[DFT-PBEsol] B1 strontium sulfide, sheared by +1.5% between the [001] and [110] axes: calculated lowest direct bandgap = 2.742 eV; vs observed: unstrained SrS (NaCl type, Fm-3m): smallest direct gap = 4.83 eV (single crystal, 2 K, direct gap at X point)
[PBEsol+D3(BJ)] wurtzite cadmium telluride (P6₃mc): calculated lowest direct bandgap = 0.793 eV; vs observed: CdTe (P63mc): band gap = 1.47 eV (film, UV-Vis absorption)
[B3PW91] alpha-germanium telluride (R3m): calculated lowest direct bandgap = 1.506 eV
[DFT-r2SCAN] half-Heusler HfPtGe: calculated lowest direct bandgap = 1.593 eV
[DFT-HSE06] B2NAs (P-4m2), -1% biaxial strain in the (001) plane: calculated lowest direct bandgap = 0.760 eV
[RPBE+D3] CuAu-ordered Ga₂PAs (P-4m2): calculated lowest direct bandgap = 1.170 eV; vs observed: GaP0.5As0.5 (alloy, F-43m): smallest direct gap = 2.04 eV (polycrystal, 1e+17 carriers per cm³, 300 K, electroreflectance)
[DFT-PBEsol] calcium chloride (Fm-3m): calculated lowest direct bandgap = 4.699 eV; vs observed: CaCl2 (Pnnm): band gap = 10.5 eV (single crystal, XPS and quantum yield)
[DFT-PBE] rocksalt lithium fluoride: calculated lowest direct bandgap = 9.227 eV; vs observed: band gap = 14.2 eV (single crystal, direct)
[HSE06@PBE] GaAlBP₃ (P3m1): calculated lowest direct bandgap = 1.921 eV
[HSE06@PBE] villiaumite (sodium fluoride): calculated lowest direct bandgap = 8.441 eV; vs observed: band gap = 11.5 eV
[HSE06@PBE] hexagonal lanthanum oxysulfide, biaxial ε∥ = +1.5%, (0001) plane: calculated lowest direct bandgap = 4.929 eV
[HSE06@PBE] MgZnO₂ (P-6m2): calculated lowest direct bandgap = 3.853 eV; vs observed: MgZnO2 (alloy, P63mc): band gap = 4.5 eV (film)
[B3LYP] InScN₂ (P-4m2), lattice parameters set to InGaN₂ values: calculated lowest direct bandgap = 3.887 eV
[HSE06@PBE] hexagonal zinc sulfide, +0.5% axial strain in the [0001] direction: calculated lowest direct bandgap = 3.454 eV; vs observed: unstrained ZnS (2H, P63mc): band gap = 3.91 eV (2 K, gap at Gamma)
[PBE0] zinc-blende HgSe (F-43m), at 4 GPa (remark: doubtful: the k-mesh, or the interpolation on it, may be too coarse): calculated lowest direct bandgap = 0.550 eV; vs observed: HgSe (F-43m) at ambient pressure: band gap = 0.0 eV (zero-gap material)
[GW (G₀W₀@PBE)] wurtzite gallium nitride, at a pressure of 6 GPa: calculated lowest direct bandgap = 3.306 eV; vs observed: GaN (2H, P63mc) at ambient pressure: band gap = 3.39 eV (direct)
[HSE06@PBE] potassium lanthanum sulfide (R-3m), biaxial ε∥ = +1.5%, (0001) plane: calculated lowest direct bandgap = 3.935 eV
[non-SCC DFTB (tight binding)] BN (F-43m), +2% biaxial strain in the (001) plane, other dimensions held: calculated lowest direct bandgap = 8.340 eV; vs observed: BN (hexagonal (h-BN), P63/mmc): smallest direct gap = 6.45 eV (film, doped, 300 K, photocurrent excitation spectroscopy)
[DFT-HSE06] half-Heusler YNiSb: calculated lowest direct bandgap = 1.641 eV
[DFT-PBE] SnSi7 (P-4m2), on the lattice of GeSi7: calculated lowest direct bandgap = 0.342 eV
[DFT-HSE06] CdMgS₂ (P3m1): calculated lowest direct bandgap = 3.115 eV
[HSE06@PBE] SrCd₂P₂ (P-3m1): calculated lowest direct bandgap = 1.573 eV; vs observed: band gap = 1.29 eV (a direct gap, at 298 K, by photoluminescence, on a powder)
[HSE06@PBE] NaInSe2 (R-3m), +3.6% biaxial strain in the (0001) plane: calculated lowest direct bandgap = 1.735 eV
[GW (G₀W₀@PBE)] BeZnS₂ (P3m1): calculated lowest direct bandgap = 4.608 eV